DFT results

GGA-PBE gives Fe5Co2Pd3 in No. 123 an average volume per atom of 12.9 Å3/atom.
PBE+D3(BJ) gives a two-dimensional structure of VOBr in No. 59 (2 layers) a vacuum work function of 4.94 eV.
GGA-PBEsol predicts that a neutral Si vacancy (site 3 of 6) in Ge2Si3 in Cm (30-atom cell) has a mean radial displacement of the defect's first coordination shell (positive outward) of -0.539 Å and a maximum change in position of a host atom of 1.685 Å.
GGA-PBEsol predicts that MoCoSi in No. 216 has a D(E) averaged from about 0.2 eV below to about 0.2 eV above EF of 1.293 states/eV per atom, a mean Fermi speed of 1.815 10⁵ m/s and a maximum spin magnetic moment on a single atom of 0.441 μ_B.
GGA-PBE gives the (100) face of byströmite (MgSb2O6) (9.4 Å film) an E_vac − E_CBM of 6.31 eV.
HSE gives a Cd2STe(11-20) slab in No. 156 (8.6 Å film) an ionization energy of 6.05 eV.
r²SCAN gives RbSrAu10 in P6/mmm a ΔHf of -0.34 eV per atom.
DFT-LDA gives a PdS2(010) slab in No. 61 (11.2 Å film) a vacuum work function of 5.14 eV.
PBE+D3 gives a Zn substitutional on Sb in BiSbSeTe2 in No. 160 (1 in 7) (remark: doubtful: it includes the strain energy of another functional's geometry) a substitution energy E_sub of 0.24 eV.
GGA-PBEsol gives a CrB-type CaSi(001) slab (9.7 Å film) an average nearest-neighbour interatomic distance of 2.730 Å, a slab thickness d between the centres of the outermost atoms of 8.188 Å and a minimum distance between any two atoms of 2.368 Å.
GGA-PBEsol predicts that LuTaO4 in No. 141 has a calculated bandgap energy of 4.18 eV.
MACE-MPA-0 (machine-learned potential) gives the neutral Al vacancy (site 1 of 2) in Al2BAs3 in No. 156 (24-atom cell, from the pure elements) a defect formation energy of 2.19 eV.
GGA-PBEsol gives Sb substituting for Ge (site 2 of 2) in GeSi2N4 in Pm (1 in 4) a total magnetization of the cell of 0.958 μ_B and a maximum spin magnetic moment on a single atom of 0.179 μ_B.
PET-OMAD-S+D3(BJ) (machine-learned potential) predicts that GaSc3B2N6 in Cm has an average volume per atom of 10.2 Å3/atom.
PBE+D3 gives a TlAlPAs(11-20) slab in No. 156 (6.2 Å film) an E_vac − E_CBM of 4.76 eV.
In the lab, YCu (Pm-3m) shows a C11 of 113.4 GPa (300 K, experiment quoted from Morris et al. 2004), a C12 of 47.7 GPa, a C44 of 32.3 GPa (300 K, experiment quoted from Morris et al. 2004) and a Poisson's ratio of 0.3 (from measured elastic constants). SevenNet-l3i5 (machine-learned potential) predicts that YCu in Pm-3m has a Hill shear modulus of 23.94 GPa, an E_VRH of 64.41 GPa, an elastic tensor component C11 of 102.4 GPa, an elastic tensor component C12 of 52.75 GPa, an elastic tensor component C44 of 23.36 GPa and a VRH Poisson's ratio of 0.345.
GGA-PBEsol predicts that the (010) surface of Cd2ZnTe3 in Imm2 (6.7 Å film) has an E_vac − E_CBM of 3.60 eV.
PBE+D3 gives an Ag substitutional on Mg (site 1 of 3) in Mg4H7F in No. 38 (1 in 8) a total magnetization of the cell of 1 μ_B and a maximum spin magnetic moment on a single atom of 0.238 μ_B.
GGA-PBEsol predicts that a TiNiGeSi(100) slab in No. 31 (5.7 Å film) has a D(E) averaged from about 0.2 eV below to about 0.2 eV above EF of 0.743 states/eV per atom.
Experiment gives bulk CdSnAs2 (chalcopyrite, I-42d) a band gap of 0.26 eV (0 K). HSE06+D3(BJ) predicts that a chalcopyrite CdSnAs2(110) slab (8.7 Å film) has a calculated bandgap energy of 1.25 eV.
When IrO2 (P42/mnm) is measured, the formation enthalpy is -57.4 kcal/mol (298 K). r2SCAN+D3(BJ) gives anatase IrO2 in No. 141 a ΔHf of -0.62 eV per atom.
r²SCAN gives the (100) surface of Sc5InN6 in C2/m (14.3 Å film) an E_vac − E_CBM of 2.98 eV.
optB88-vdW gives a two-dimensional structure of W3S4Se2 in No. 8 (1 layer) (remark: doubtful) a hole eff. mass (directional harmonic avg.) of 2.606 m_0.
vdW-DF-C09 gives PdPtSi in P-62m (remark: doubtful: it includes the strain energy of another functional's geometry) a ΔHf of -0.73 eV per atom.